Calculated properties

Task: estimate the DFT-PBE result for Ta4VN5 (No. 187) ((0001) in-plane biaxial strain of +1.6%).
Answer: density of electronic states g(E) within roughly 0.2 eV on either side of the Fermi level 0.078 states/eV per atom

Q: What does DFT (LDA) give for TiTaNbRu3 (Amm2) (-3.6% biaxial strain in the (010) plane, other dimensions held)?
A: The density of electronic states g(E) within roughly 0.2 eV on either side of the Fermi level is 0.766 states/eV per atom.

Task: estimate the optB86b-vdW result for Ni2In3 (No. 164) (under biaxial strain of +1.5% in the (11-20) plane, other dimensions fixed).
Answer: density of electronic states g(E) within roughly 0.2 eV on either side of the Fermi level 0.338 states/eV per atom

Task: estimate the DFT-PBE result for CuMoN2 (No. 194).
Answer: density of electronic states g(E) within roughly 0.2 eV on either side of the Fermi level 0.673 states/eV per atom, near-E_F spin polarization -43.90 % and highest spin moment of any atom 0.321 μ_B

Task: estimate the LAK result for NbZrCN (No. 160) (pressure: 5 GPa).
Answer: density of electronic states g(E) within roughly 0.2 eV on either side of the Fermi level 0.315 states/eV per atom and Fermi velocity averaged over the Fermi surface 6.878 10⁵ m/s

Q: What does DFT-PBE give for Au3Ag2In2Sn3 (No. 12)?
A: The density of electronic states g(E) within roughly 0.2 eV on either side of the Fermi level is 0.382 states/eV per atom.

Q: What does rev-vdW-DF2 give for Ba2SbNbO6 (No. 25)?
A: The density of electronic states g(E) within roughly 0.2 eV on either side of the Fermi level is 0.130 states/eV per atom.

Task: estimate the DFT-PBE result for TaMoN2Br2 (P-6m2).
Answer: density of electronic states g(E) within roughly 0.2 eV on either side of the Fermi level 0.769 states/eV per atom

Task: estimate the DFT-PBEsol result for half-Heusler MnPdSb (No. 216).
Answer: density of electronic states g(E) within roughly 0.2 eV on either side of the Fermi level 0.308 states/eV per atom, Fermi velocity averaged over the Fermi surface 7.425 10⁵ m/s, near-E_F spin polarization 50.05 % and highest spin moment of any atom 3.824 μ_B
In experiments on MnPdSb (F-43m), the ordered moment is 3.95 μB (for Mn, XMCD sum rules).

Task: estimate the DFT (LDA) result for titanium monosilicide (No. 65) (under biaxial strain of +3% in the (001) plane, other dimensions fixed).
Answer: density of electronic states g(E) within roughly 0.2 eV on either side of the Fermi level 0.572 states/eV per atom, strain-induced change in total energy 23.10 meV atom⁻¹ and mean biaxial stress (tension positive) 8.397 GPa

Task: estimate the MS2 result for Hf2ZrNiSi4 (No. 6) ([010] axis strained uniaxially by -1%).
Answer: density of electronic states g(E) within roughly 0.2 eV on either side of the Fermi level 0.513 states/eV per atom

Task: estimate the DFT-PBE result for Ag2PdSn (Pm) (on the lattice of Ag2NiSn).
Answer: density of electronic states g(E) within roughly 0.2 eV on either side of the Fermi level 0.316 states/eV per atom

Q: What does DFT-r2SCAN give for GeSb2Se2Te2 (No. 166) ((0001) in-plane biaxial strain of +1.5%)?
A: The density of electronic states g(E) within roughly 0.2 eV on either side of the Fermi level is 0.113 states/eV per atom, the strain-induced change in total energy is 2.997 meV atom⁻¹ and the mean biaxial stress (tension positive) is 1.187 GPa.

Task: estimate the DFT-PBE result for TiPdSi2 (P21/m) (+1.2% shear strain between [001] and [010]).
Answer: density of electronic states g(E) within roughly 0.2 eV on either side of the Fermi level 0.329 states/eV per atom

Task: estimate the DFT-PBE result for PdNiGeSi (No. 6) (+2.4% strain along [100], no Poisson relaxation).
Answer: density of electronic states g(E) within roughly 0.2 eV on either side of the Fermi level 0.303 states/eV per atom

Q: What does DFT-PBE give for CsTiSSe (No. 25)?
A: The density of electronic states g(E) within roughly 0.2 eV on either side of the Fermi level is 0.602 states/eV per atom, the Fermi velocity averaged over the Fermi surface is 1.352 10⁵ m/s, the near-E_F spin polarization is 89.86 % and the highest spin moment of any atom is 1.145 μ_B.

Q: What does SCAN give for LuPtSn (No. 189)?
A: The density of electronic states g(E) within roughly 0.2 eV on either side of the Fermi level is 0.283 states/eV per atom.

Task: estimate the DFT (LDA) result for C15 CaAl2 (Fd-3m) (+1% biaxial strain in the (001) plane).
Answer: density of electronic states g(E) within roughly 0.2 eV on either side of the Fermi level 0.467 states/eV per atom, strain-induced change in total energy 1.856 meV atom⁻¹ and mean biaxial stress (tension positive) 1.414 GPa

Task: estimate the PBE+SOC result for hcp La (P63/mmc).
Answer: density of electronic states g(E) within roughly 0.2 eV on either side of the Fermi level 1.954 states/eV per atom and Fermi velocity averaged over the Fermi surface 2.941 10⁵ m/s

Q: What does DFT (LDA) give for MnS (P63/mmc) (at 5 GPa) (remark: doubtful)?
A: The density of electronic states g(E) within roughly 0.2 eV on either side of the Fermi level is 0.177 states/eV per atom.

Task: estimate the DFT-PBEsol result for A15 Ta3Au (No. 223) ((110) in-plane biaxial strain of +1.5%).
Answer: density of electronic states g(E) within roughly 0.2 eV on either side of the Fermi level 1.379 states/eV per atom, strain-induced change in total energy 6.998 meV atom⁻¹ and mean biaxial stress (tension positive) 4.423 GPa

Q: What does rev-vdW-DF2 give for rock-salt ScSb (Fm-3m)?
A: The density of electronic states g(E) within roughly 0.2 eV on either side of the Fermi level is 0.178 states/eV per atom and the Fermi velocity averaged over the Fermi surface is 6.555 10⁵ m/s.

Q: What does DFT-PBE give for TaWAl4 (No. 65)?
A: The density of electronic states g(E) within roughly 0.2 eV on either side of the Fermi level is 0.824 states/eV per atom.

Q: What does optB88-vdW give for HfMo3N4 (P-3m1) (-4.5% biaxial strain in the (0001) plane)?
A: The density of electronic states g(E) within roughly 0.2 eV on either side of the Fermi level is 0.348 states/eV per atom.

Task: estimate the rev-vdW-DF2 result for WAs (No. 186).
Answer: density of electronic states g(E) within roughly 0.2 eV on either side of the Fermi level 1.009 states/eV per atom and Fermi velocity averaged over the Fermi surface 3.315 10⁵ m/s

Q: What does DFT-PBEsol give for CeCo2Ga2 (No. 139) (remark: doubtful)?
A: The density of electronic states g(E) within roughly 0.2 eV on either side of the Fermi level is 1.224 states/eV per atom.

Q: What does DFT-r2SCAN give for ZrTaSnS6 (No. 156) (pressure: 4 GPa)?
A: The density of electronic states g(E) within roughly 0.2 eV on either side of the Fermi level is 0.248 states/eV per atom.

Task: estimate the vdW-DF-cx result for AgCu2Au (P3m1).
Answer: density of electronic states g(E) within roughly 0.2 eV on either side of the Fermi level 0.290 states/eV per atom and Fermi velocity averaged over the Fermi surface 11.13 10⁵ m/s

Task: estimate the DFT-PBE result for FePtNi4 (P3m1) (+1% biaxial strain in the (0001) plane).
Answer: density of electronic states g(E) within roughly 0.2 eV on either side of the Fermi level 1.425 states/eV per atom, near-E_F spin polarization -74.96 % and highest spin moment of any atom 2.612 μ_B

Q: What does DFT-PBE give for Ti4MoN5 (No. 166) ((0001) in-plane biaxial strain of +1%) (remark: doubtful)?
A: The density of electronic states g(E) within roughly 0.2 eV on either side of the Fermi level is 0.450 states/eV per atom and the strain-induced change in total energy is 3.014 meV atom⁻¹.

Task: estimate the DFT-r2SCAN result for LaRu2Si2 (I4/mmm).
Answer: density of electronic states g(E) within roughly 0.2 eV on either side of the Fermi level 0.396 states/eV per atom

Q: What does PW91 give for TiTaAl6 (No. 65) ((001) in-plane biaxial strain of +1.5%)?
A: The density of electronic states g(E) within roughly 0.2 eV on either side of the Fermi level is 0.292 states/eV per atom.